Simulation summary

Q: What does HISS give for Zn4STe3 in P1?
A: The theoretical widest gap near the Fermi level is 2.109 eV and the theoretical gap between filled and empty levels is 2.109 eV.

Task: estimate the SOGGA result for an antimony dopant on a tellurium site (Sb_Te) in monoclinic Ga2SeTe2 in Cm (1 in 14).
Answer: theoretical widest gap near the Fermi level 0.783 eV and theoretical gap between filled and empty levels 0.000 eV
Measurements on undoped Ga2SeTe2 (defect zincblende, vacancies without long-range order, F-43m) find a band gap of 1.27 eV (optical transmission and reflectance).

Task: estimate the B1WC result for a neutral vacancy on the indium sublattice (V_In) (6-fold site) in monoclinic CdInGaO4 in Cm (28-atom cell).
Answer: theoretical widest gap near the Fermi level 0.716 eV, theoretical gap between filled and empty levels 0.000 eV, net spin moment of the cell 3 μB and largest spin moment on one atom 0.552 μB

Task: estimate the hybrid DFT (HSE06) result for a neutral vacancy on the cesium sublattice (V_Cs) (site 2 of 2) in triclinic Cs2GeSe4 in P-1 (28-atom cell).
Answer: theoretical widest gap near the Fermi level 2.511 eV and theoretical gap between filled and empty levels 0.000 eV

Task: estimate the sX-LDA result for orthorhombic MnBiS2Cl in Pnma (remark: not the ground state).
Answer: theoretical widest gap near the Fermi level 2.437 eV, theoretical gap between filled and empty levels 2.437 eV and largest spin moment on one atom 4.690 μB

Task: estimate the hybrid DFT (HSE06) result for trigonal sodium sulphite (Na2SO3) in P-3.
Answer: theoretical widest gap near the Fermi level 6.445 eV and theoretical gap between filled and empty levels 6.445 eV

Q: What does hybrid DFT (HSE06) give for Zn4SSe3 in I-42m?
A: The theoretical widest gap near the Fermi level is 2.624 eV and the theoretical gap between filled and empty levels is 2.624 eV.

Q: What does MVS give for a neutral Li interstitial in Mg3Cd5S6Se2 in Cm (32-atom cell)?
A: The theoretical widest gap near the Fermi level is 2.539 eV and the theoretical gap between filled and empty levels is 0.000 eV.

Q: What does rVV10 give for HfSnPtSe6 in Cm?
A: The theoretical widest gap near the Fermi level is 0.428 eV and the theoretical gap between filled and empty levels is 0.428 eV.

Q: What does HSE06+D3(BJ) give for Si substituting for Al in AuAlS2 in Ibam (1 in 8)?
A: The theoretical widest gap near the Fermi level is 1.482 eV and the theoretical gap between filled and empty levels is 0.000 eV.

Task: estimate the HISS result for tetragonal BeCu2SiSe4 in I-42m.
Answer: theoretical widest gap near the Fermi level 2.302 eV and theoretical gap between filled and empty levels 2.302 eV

Q: What does evGW0@PBEsol give for Mg2CdZn2O5 in Imm2?
A: The theoretical widest gap near the Fermi level is 2.258 eV and the theoretical gap between filled and empty levels is 2.258 eV.

Task: estimate the SCAN0 result for rhombohedral Zn3Al2S5Se in R3.
Answer: theoretical widest gap near the Fermi level 4.450 eV and theoretical gap between filled and empty levels 4.450 eV

Q: What does hybrid DFT (HSE06) give for a manganese dopant on a copper site (Mn_Cu) in orthorhombic NaCuZrS3 in Cmcm (1 in 6)?
A: The theoretical widest gap near the Fermi level is 1.146 eV, the theoretical gap between filled and empty levels is 0.000 eV, the net spin moment of the cell is 4 μB and the largest spin moment on one atom is 4.184 μB.
Experimentally, undoped NaCuZrS3 (Cmcm) has a band gap of 1.4 eV (powder, diffuse reflectance).

Q: What does HSE06+D3(BJ) give for a neutral Se vacancy in HfSn2S3Se3 in R3 (36-atom cell)?
A: The theoretical widest gap near the Fermi level is 1.044 eV and the theoretical gap between filled and empty levels is 0.000 eV.

Task: estimate the evGW0@r2SCAN result for a neutral vacancy on the calcium sublattice (V_Ca) in trigonal BaCa2P2 in P-3m1 (45-atom cell).
Answer: theoretical widest gap near the Fermi level 1.513 eV

Q: What does hybrid DFT (HSE06) give for tetragonal Bi2MoO6 in P42/mnm?
A: The theoretical widest gap near the Fermi level is 1.601 eV and the theoretical gap between filled and empty levels is 1.601 eV.
Experiment gives Bi2MoO6 (Pca21) an optical gap of 2.66 eV (powder, microspheres, Tauc plot).

Q: What does SCAN+rVV10 give for Sn substituting for Si (site 2 of 2) in MgBeSi2As4 in I-4 (1 in 16)?
A: The theoretical widest gap near the Fermi level is 1.375 eV and the theoretical gap between filled and empty levels is 1.375 eV.

Task: estimate the DD-RSH-CAM result for a phosphorus dopant on an oxygen site (P_O) (next to 1 Ca, 1 Te and 1 Zr) in orthorhombic CaZr2TeO8 in Cmmm (1 in 16).
Answer: theoretical widest gap near the Fermi level 3.192 eV, theoretical gap between filled and empty levels 3.192 eV, net spin moment of the cell 1 μB and largest spin moment on one atom 0.198 μB

Task: estimate the PBEsol0 result for neutral antisite tellurium on the selenium sublattice (Te_Se) (site 3 of 3) in monoclinic ordered Mg0.4Cd0.6Se0.6Te0.4 in Cm (30-atom cell).
Answer: theoretical widest gap near the Fermi level 1.923 eV and theoretical gap between filled and empty levels 1.923 eV

Q: What does CAM-B3LYP give for an oxygen dopant on a fluorine site (O_F) in rhombohedral potassium hexafluorophosphate (KPF6) in R-3 (16.7% O) (remark: doubtful)?
A: The theoretical widest gap near the Fermi level is 7.169 eV.

Q: What does DFT (r2SCAN) give for a titanium dopant on a lithium site (Ti_Li) (site 2 of 2) in hexagonal dilithium peroxide in P63/mmc (1 in 16)?
A: The theoretical widest gap near the Fermi level is 1.709 eV and the theoretical gap between filled and empty levels is 0.415 eV.
In experiments on undoped LiO (P63/mmc), the optical gap is 3.0 eV (powder, 295 K, UV/Vis diffuse reflectance).

Task: estimate the HSE06+D3(BJ) result for trigonal Bi2STeCl2 in P3m1.
Answer: theoretical widest gap near the Fermi level 1.578 eV and theoretical gap between filled and empty levels 1.578 eV

Task: estimate the hybrid DFT (HSE06) result for a neutral vacancy on the thallium sublattice (V_Tl) in monoclinic NaTlS3 in Cm (30-atom cell).
Answer: theoretical widest gap near the Fermi level 1.824 eV and theoretical gap between filled and empty levels 0.000 eV

Q: What does r2SCANh give for triclinic Pb2Se5 in P1?
A: The theoretical widest gap near the Fermi level is 0.829 eV and the theoretical gap between filled and empty levels is 0.829 eV.

Task: estimate the hybrid DFT (HSE06) result for triclinic ordered Ga0.2Al0.8As0.4Sb0.6 in P1.
Answer: theoretical widest gap near the Fermi level 1.351 eV and theoretical gap between filled and empty levels 1.351 eV

Q: What does hybrid DFT (HSE06) give for an antimony dopant on a tellurium site (Sb_Te) in a sheet of ZrTeHI (1 in 9)?
A: The theoretical widest gap near the Fermi level is 1.287 eV, the theoretical gap between filled and empty levels is 0.588 eV, the net spin moment of the cell is 1 μB and the largest spin moment on one atom is 0.290 μB.

Q: What does hybrid DFT (HSE06) give for trigonal BaRhBiO6 in P312 (remark: doubtful)?
A: The theoretical widest gap near the Fermi level is 1.200 eV.

Q: What does DFT (PBEsol) give for a neutral Ti interstitial in Zr2TiGeO8 in C222 (48-atom cell)?
A: The theoretical widest gap near the Fermi level is 1.343 eV and the theoretical gap between filled and empty levels is 0.000 eV.

Q: What does HSE06+D3(BJ) give for a tin dopant on an antimony site (Sn_Sb) (site 2 of 2) in monoclinic SbS2 in C2/m (1 in 12)?
A: The theoretical widest gap near the Fermi level is 1.350 eV and the theoretical gap between filled and empty levels is 0.000 eV.

Q: What does LAK give for a neutral Ge vacancy (site 1 of 2) in Ge2HfTiO6 in R3m (40-atom cell)?
A: The theoretical widest gap near the Fermi level is 2.515 eV and the theoretical gap between filled and empty levels is 0.000 eV.

Q: What does DD-r2SCANH give for triclinic Pb4Hf2Ti2SeO11 in P1 (middle pair)?
A: The theoretical widest gap near the Fermi level is 3.855 eV and the theoretical gap between filled and empty levels is 3.855 eV.